Calculated properties

## hexagonal Ir₃Si₂ (P6̄m2)
DFT-r2SCAN results
V/N: 15.0 Å3/atom

## monoclinic Hf₃ZrN (P2/m), (0 0 1) slab
r2SCAN+rVV10 results
surface energy γ: 2.41 J/m²

## monoclinic Y₂GaCrO₆ (P2₁/c)
DFT-r2SCAN results
V/N: 11.0 Å3/atom

## triclinic rubidium pyroselenite (P1)
r2SCAN+rVV10 results
crystal density: 3.86 g/cm³
decomposition energy (negative if stable): -4 meV/atom
crystal binding energy relative to isolated atoms: 3.74 eV atom⁻¹

## rhombohedral Ni₃AlO₆ (R3)
r2SCANh results
E_f: -1.67 eV atom⁻¹

## Cd2Nb2O7 (Fd-3m)
r2SCAN+rVV10 results
K_0: 169 GPa

## triclinic ZrZn₁₆Ge₁₅As₈P₂₄ (P1), (1 1̄ 0) slab
DFT-r2SCAN results
surface energy γ: 0.86 J/m²

## ZnHfN2 (P3m1), interstitial Li
DFT-r2SCAN results
remark: may include the filling of a band
binding energy E_b of one inserted Li atom: -0.84 eV
insertion voltage for a single Li atom: -0.84 V

## tetragonal Pd₅Cd₂Tl (I4/mmm), compare: mixture
RPBE results
electronic band gap from the Hammer–Hansen–Nørskov (RPBE) functional: 0.00 eV

## orthorhombic SrTi₂O₅ (Cmcm)
DFT-HSE06 results
calculated minimum vertical gap between the valence and conduction bands: 3.94 eV

## triclinic Ag₈GaAs₇Se₁₆ (P1̄)
r2SCANh results
calculated minimum vertical gap between the valence and conduction bands: 1.29 eV
crystal density: 6.24 g/cm³
decomposition energy (negative if stable): 86 meV/atom

## triclinic AuSi₂₉N₄₀ (P1)
DFT-r2SCAN results
E_f: -1.13 eV atom⁻¹

## YTi5N4 (C2/m)
DFT-r2SCAN results
net magnetization: 0.00 μB per atom

## triclinic Ga₈CrTa₇F₄₈ (P1)
DFT-r2SCAN results
remark: the magnetic order is undecided
largest local moment: 2.43 μB
μ_0M: 0.06 T
energy of the lowest non-ferromagnetic order relative to the ferromagnetic state: -1 meV per magnetic atom

## cubic MnRhBe₂ (Fm3̄m)
DFT-r2SCAN results
mean E_vac for a set of vacancies: 1.65 eV

## hexagonal TbCd₃ (P6₃/mmc), (101̄0) slab
DFT-r2SCAN results
surface energy γ: 0.82 J/m²

## tetragonal SrMg₄Ag₂ (P4₂/mnm)
DFT-r2SCAN results
E_f: -0.20 eV atom⁻¹

## orthorhombic Nb₄GaC₂ (Cmcm)
DFT-PBEsol results
E_f: -0.57 eV atom⁻¹

## rhombohedral Ti₅Sn₂N₃ (R3̄m)
DFT-r2SCAN results
net magnetization: 0.00 μB per atom

## rhombohedral In₃AlO₆ (R3̄), pH: 7
a Pourbaix diagram (r2SCAN, with tabulated energies of ions and oxides) results
thermodynamic driving force for aqueous decomposition at pH 7 and a potential of 1.23 V: 0.06 eV atom⁻¹
proportion of atoms other than O and H forming aqueous or gaseous species at 1.23 V and pH 7: 0.00 %
volume of O-bearing solid corrosion products normalized to the volume of material consumed (pH 7, 1.23 V): 2.0

## rhombohedral Mg₂IrCu₃ (R3̄m)
DFT-r2SCAN results
modulus of rigidity: 52 GPa
Young's modulus: 139 GPa

## triclinic Ag₁₃In₂ (P1̄)
DFT-r2SCAN results
net magnetization: 0.00 μB per atom

## triclinic Cd₈Zn₃IrTe₁₂ (P1)
r2SCAN+rVV10 results
E_f: -0.39 eV atom⁻¹

## Si53Sb (F-43m)
DFT-HSE06 results
crystal density: 2.44 g/cm³
decomposition energy (negative if stable): 23 meV/atom